Crystal & Symmetry & Case & Method & Remark & Result & expt. \\
\hline
LuTiO$_{3}$F & C2/m & NSP calculation & r2SCAN meta-GGA & - & density 6.13 g/cm3; cohesive energy 6.78 eV atom⁻¹ & - \\
spinel Y$_{2}$MgSe$_{4}$ & - & - & AMSET without the carriers' screening of phonons (r2SCAN's bands fitted to HSE06's, with spin-orbit coupling) & - & polar optical phonon (POP) fraction of intrinsic electron scattering at 600 K 99 %; n-type power factor anisotropy at 600 K (AMSET, best-axis peak over worst-axis value at the same doping) 1.0; maximum n-type power factor along the best axis at 600 K (AMSET) 2.6 μW/(cm K²); electrical conductivity σ calculated with AMSET for 10¹⁹ cm⁻³ electron doping at 600 K 27 S/cm; electron mobility at n = 10¹⁹ cm⁻³ and 600 K (AMSET) 17 cm² V⁻¹ s⁻¹ & - \\
ordered Mg$_{0.25}$Cd$_{0.75}$Se & P$\bar{4}$3m & - & HSE06 hybrid DFT & - & magnetic moment per atom 0.00 μB/atom & - \\
Y$_{3}$Si$_{2}$ & P4/mbm & - & r2SCAN, for the best-conducting or the mean polarisation & above a zero of ε1 at 0.52 eV that is too damped to count & energy of the first plasmon for the polarisation of highest conductivity or averaged over polarisations 14.57 eV & - \\
CeTi$_{2}$O$_{6}$ & C2/c & - & HSE06 hybrid DFT & - & calculated band gap 3.24 eV & CeTi2O6 (C2/m): band gap = 2.7 eV \\
SrGaSn & P6$_{3}$/mmc & - & the Boltzmann equation for a metal (on r2SCAN's electron-phonon coupling, with PBEsol's spin-orbit correction) & - & conduction-electron mean free path at 300 K calculated with r2SCAN plus any correction for spin-orbit interaction 12.0 nm; phonon-limited electrical resistivity at 300 K (r2SCAN, including any spin-orbit correction) 73.23 micro-ohm cm; ρ(300 K) for 8 nm × 8 nm wire (r2SCAN, SOC-corrected where applicable) 85.2 micro-ohm cm; Drude relaxation time at 300 K (r2SCAN, with any spin-orbit correction) 18.7 fs; ρ$_{max}$/ρ$_{min}$ over directions (r2SCAN, SOC-corrected where applicable) 2.11; ρ$_{ph}$(300 K) along the best-conducting direction (r2SCAN, SOC-corrected where applicable) 47.60 micro-ohm cm & - \\
monoclinic zirconia & - & - & PBE0 & - & calculated minimum vertical gap between the valence and conduction bands 6.09 eV; density 5.83 g/cm3; energy above the convex hull of competing phases -355 meV per atom & smallest direct gap = 5.3 eV (monoclinic, electron energy loss spectroscopy), density = 5.65 g/cm³ (monoclinic) \\
Nb$_{5}$Se$_{2}$ & I4/mmm & - & r2SCAN+rVV10, harmonic & - & r2SCAN frequency of the softest cell-doubling mode (imaginary shown as negative) -23 cm^-1; largest vibrational wavenumber at the Brillouin-zone centre (r2SCAN, LO shift omitted) 236 cm^-1; frequency of the lowest-lying optic mode at the Brillouin-zone centre (r²SCAN, imaginary taken as negative) 11 cm^-1; maximum phonon wavenumber at the r2SCAN level 253 cm^-1; r2SCAN+vdW most imaginary phonon frequency (negative, or 0 if there are no imaginary modes) -23 cm^-1 & - \\
Ni6Si2B & P-62m & - & DFT (PBEsol) & - & density 7.76 g/cm3; energy above the convex hull of competing phases -11 meV per atom; DOS at the Fermi level 0.43 per eV per atom & - \\
WSi & P2$_{1}$3 & spin-orbit: if heavy & Ziman's formula (on r2SCAN's electron-phonon coupling, with PBEsol's spin-orbit correction) & - & (1/ρ)(dρ/dT) of the phonon-limited resistivity at 300 K in r2SCAN with any SOC correction 0.358 % per K & - \\
Ti$_{6}$TaRh$_{5}$ & Immm & - & r2SCAN meta-GGA & - & density 9.06 g/cm3; energy above the convex hull of competing phases 18 meV per atom; cohesive energy 5.97 eV atom⁻¹; DOS at the Fermi level 0.67 per eV per atom & - \\
BaTeS$_{3}$ & Pnma & - & r2SCAN+rVV10 & - & magnetic moment per atom 0.00 μB/atom & - \\
Cr$_{8}$O$_{21}$ & P$\bar{1}$ & - & HSE06 hybrid DFT & - & calculated minimum vertical gap between the valence and conduction bands 2.59 eV & - \\
kesterite Ag$_{2}$ZnSnTe$_{4}$ & - & - & phonons at Γ and the response to a field (r2SCAN+rVV10) & - & low-frequency dielectric constant used as input to AMSET 13.3; effective polar-mode energy E$_{po}$ 20 meV & - \\
Y2Cr2O7 & I41/a & - & HSE06, on the structure from r2SCAN+U & - & optical permittivity ε$_{opt}$ 5.89 & - \\
ordered Cd$_{0.5}$Zn$_{0.5}$Te$_{0.5}$Se$_{0.5}$ & R3m & - & Boltzmann equation in r2SCAN+rVV10 & - & off-diagonal fraction κ$_{OD}$/κ$_{L}$ at 300 K (BTE, r2SCAN) 1.07 %; highest-to-lowest directional ratio of lattice thermal conductivity κ$_{l}$ at 300 K obtained by solving the BTE with r2SCAN force constants 1.12; worst-direction phonon thermal conductivity k$_{ph}$ at 300 K (Boltzmann transport, r2SCAN) 6.23 W m⁻¹ K⁻¹; r2SCAN BTE mode-averaged phonon linewidth normalized by frequency at 300 K 1.88 %; direction-averaged lattice thermal conductivity κ$_{L}$ at 300 K from dispersion-corrected r2SCAN 6.72 W m⁻¹ K⁻¹ & - \\